First-principles data

[DFT-PBEsol] cubic SZO in Pm-3m, cubic: volume = 14 Å³/atom; vs expt.: SrZrO3 (Pnma): volume 13.79 Å³/atom (diffraction)
[DFT-PBEsol] Si4CSn3 in Pm, monoclinic, +2.4% uniaxial strain along [100], other dimensions held: density of states within about 0.2 eV of the Fermi level = 0.214 states/eV per atom, energy relative to the unstrained cell = 3.946 meV/atom, uniaxial stress, positive in tension = 2.561 GPa
[DFT (LDA)] PtCo5Si3 in Amm2: density of states within about 0.2 eV of the Fermi level = 1.106 states/eV per atom, spin polarisation near the Fermi level = -43.72 %, largest spin moment on one atom = 0.832 μB
[DFT-PBEsol] Ba2ZrNbO6 in P4/mmm, tetragonal: energy of formation = -3.2 eV/atom
[PET-OMAD-S (machine-learned potential)] CsK4 in C2/m, monoclinic: volume = 77 Å³/atom
[DFT-PBEsol] Hf2MoTiO8 in P-42m, tetragonal: computed band gap = 0.0 eV
[DFT-PBEsol] NaAuRe2O8 in I-4, tetragonal, at 4.5 GPa: change in volume = -8.316 %
[Tersoff (force field)] GeSi11 in Cm: lowest optical phonon at the zone centre (negative if imaginary) = 132.9 cm⁻¹
[DFT (LDA)] Pt4GeSi3 in Pm, monoclinic, -3.6% biaxial strain in the (100) plane: volume = 15 Å³/atom
[PBE+D3(BJ)] β-hafnium nitride bromide in R-3m, rhombohedral: hole mass (harmonic mean over directions) = 0.953 m_e
[DFT-PBE] SbAl2PAs2 in Cm, monoclinic: lowest optical phonon at the zone centre (negative if imaginary) = 74.72 cm⁻¹
[DFT-PBEsol] ThNi4Al8 in I4/mmm, tetragonal: density = 6.012 g/cm³, mean distance to the nearest neighbour = 2.586 Å, lattice constant a = 8.630 Å, lattice constant c = 5.063 Å, mean distance from the Ni site to its 10 nearest neighbours = 2.565 Å